{"formula": "orthorhombic zinc gallium tin nitride (ZnGa₂SnN₄)", "sg": "Pmn2₁, #31", "case": "(110) facet", "xc": "r2SCAN+rVV10", "ionization energy [eV]": 5.96}
{"formula": "triclinic Cd₁₅Zn₁₆AlPTe₃₁(110) slab", "sg": "P1, #1", "xc": "r2SCAN", "surface energy [J/m²]": 0.28}
{"formula": "orthorhombic sodium palladium silicide (NaPd₃Si₂)", "sg": "Imm2, #44", "xc": "r2SCAN", "volume [Å³ per atom]": 16.3}
{"formula": "triclinic KNi₂Al₂Ge₂SbO₁₂", "sg": "P1̄, #2", "xc": "r2SCAN+U", "formation energy [eV per atom]": -2.15}
{"formula": "monoclinic palladium gold antimonide (PdAuSb₃)", "sg": "Pm, #6", "xc": "r2SCAN", "volume [Å³ per atom]": 23.6}
{"formula": "orthorhombic zinc beryllium telluride (ZnBeTe₂)", "sg": "Pna2₁, #33", "case": "H interstitial", "xc": "the study of a defect in HSE06 (with r2SCAN's lattice and size correction)", "defect's donor level by HSE06, below the conduction-band bottom [eV]": 1.86, "defect's acceptor level by HSE06, above the valence-band top [eV]": 0.90, "defect's deepest level by HSE06, from the nearer band edge [eV]": 0.90, "formation energy of interstitial H⁺ at the valence-band top, from H2 gas, by HSE06 [eV]": 1.34}
{"formula": "tetragonal copper zinc tin sulfide (Cu₂ZnSnS₄)", "sg": "I4̄, #82", "experiment": "bulk modulus 74 GPa (ordered kesterite, 300 K, high-pressure powder XRD)", "xc": "r2SCAN", "bulk modulus [GPa]": 77}
{"formula": "rhombohedral B₁₄O(022̄1) slab", "sg": "R3m, #160", "xc": "r2SCAN", "remark": "may be polar", "surface energy [J/m²]": 1.62}
{"formula": "Co3Ge4", "sg": "C2/m", "case": "(20-1) surface", "xc": "RPBE", "remark": "on (20−1), next to Ge", "energy of H2O's fragments side by side in RPBE [eV]": 0.29}
{"formula": "HfTaC2", "sg": "R-3m", "case": "(10-14) surface, slab: large", "xc": "learned potential, on a structure that it relaxed and DFT didn't", "adsorption energy of H by a learned potential, on a structure that it relaxed and DFT didn't [eV]": 0.08}
{"formula": "high-pressure clinoenstatite (MgSiO₃)", "experiment": "MgSiO3 (enstatite, Pbca): band gap 8.8 eV (300 K, normal-incidence specular reflectance)", "xc": "HSE06", "computed least direct gap [eV]": 6.78}
{"formula": "triclinic Sr₁₆Zr₇SbO₃₂", "sg": "P1̄, #2", "xc": "r2SCAN0", "computed band gap [eV]": 1.28}
{"formula": "trigonal CdIn₂As₂Te", "sg": "P3m1, #156", "xc": "HSE06", "computed band gap [eV]": 0.41}
{"formula": "tetragonal strontium magnesium tungsten oxide (Sr₂MgWO₆)", "sg": "I4/m, #87", "experiment": "band gap 3.6 eV (powder, diffuse reflectance), optical gap 3.6 eV (onset of absorption, approximate)", "xc": "HSE06", "computed least direct gap [eV]": 4.50, "computed band gap with spin-orbit coupling [eV]": 4.46}
{"formula": "orthorhombic platinum titanium oxide (PtTi₁₁O₂₄)", "sg": "Pmm2, #25", "xc": "r2SCAN+U", "density [g/cm³]": 4.41}
{"formula": "La2Zn2O2Te2Se", "sg": "I-4m2", "xc": "r2SCAN", "shear modulus [GPa]": 34, "Young's modulus [GPa]": 88}
{"formula": "Ga8Al8GeSi3Sb8Te4", "sg": "P222", "case": "(110) surface", "xc": "r2SCAN+rVV10", "surface energy [J/m²]": 0.82}
{"formula": "ZnHfTa2O8", "sg": "C2/c", "xc": "DD-r2SCANH with spin-orbit coupling", "excess of the least direct gap over the band gap by DD-r2SCANH [eV]": 0.18}
{"formula": "rhombohedral yttrium carbide (Y₂C)", "sg": "R3̄m, #166", "case": "(101̄4) facet", "xc": "PBEsol", "surface energy [J/m²]": 1.00}
{"formula": "Ba5W4O15", "sg": "P-3m1", "case": "(0001) surface", "xc": "r2SCAN", "remark": "on (0001), next to Ba and O", "barrier to splitting gaseous H2 in r2SCAN [eV]": 2.41, "transition-state energy for splitting H2 in r2SCAN [eV]": 2.41}
{"formula": "orthorhombic lithium zinc indium selenide (LiZn₂InSe₄)", "sg": "Pmn2₁, #31", "xc": "HSE06", "computed least direct gap [eV]": 2.46, "density [g/cm³]": 4.79, "energy above competing phases [meV/atom]": 7}
{"formula": "orthorhombic scandium tantalum boride (ScTaB₃)", "sg": "Cmcm, #63", "case": "(131) facet", "xc": "r2SCAN", "surface energy [J/m²]": 2.82}
{"formula": "triclinic palladium tin fluoride (PdSnF₈)", "sg": "P1̄, #2", "xc": "r2SCAN+rVV10", "shear modulus [GPa]": 20, "Young's modulus [GPa]": 49}
{"formula": "tetragonal yttrium palladium oxide (Y₂Pd₂O₅)", "sg": "P4₂/m, #84", "case": "(110) facet, slab: large", "xc": "the study of adsorption in HSE06+D4 (starting from r2SCAN's structures)", "adsorption energy of H by HSE06+D4 [eV]": -0.71}
{"formula": "rhombohedral zirconium cadmium gallium nitride (Zr₁₆Cd₅Ga₅N₈)", "sg": "R3m, #160", "xc": "r2SCAN", "bulk modulus [GPa]": 135}
{"formula": "orthorhombic Sr₄La₂Fe₂Ga₂O₁₃", "sg": "Cmmm, #65", "xc": "r2SCAN+U", "formation energy [eV per atom]": -2.81}
{"formula": "zinc-blende ZnS", "sg": "F4̄3m, #216", "experiment": "band gap 3.6 eV (sphalerite)", "xc": "HSE06+D3", "computed band gap [eV]": 3.46}
{"formula": "tetragonal RbLiCN₂", "sg": "P4/nmm, #129", "xc": "r2SCAN+rVV10", "magnetic moment [μB per atom]": 0.00}
{"formula": "rhombohedral nickel cobalt oxide (NiCoO₂)", "sg": "R3̄m, #166", "xc": "r2SCAN", "bulk modulus [GPa]": 208}
{"formula": "triclinic lanthanum molybdenum oxide (La₂Mo₂O₉)", "sg": "P1̄, #2", "xc": "r2SCAN+U", "volume [Å³ per atom]": 13.5}
{"formula": "ScZr3Si5Sb", "sg": "Cmcm", "xc": "r2SCAN", "magnetic moment [μB per atom]": 0.00}
{"formula": "MnAs", "sg": "Fm-3m", "case": "(100) surface, slab: large", "xc": "learned potential, on a structure that it relaxed and DFT didn't", "adsorption energy of O by a learned potential, on a structure that it relaxed and DFT didn't [eV]": 0.68}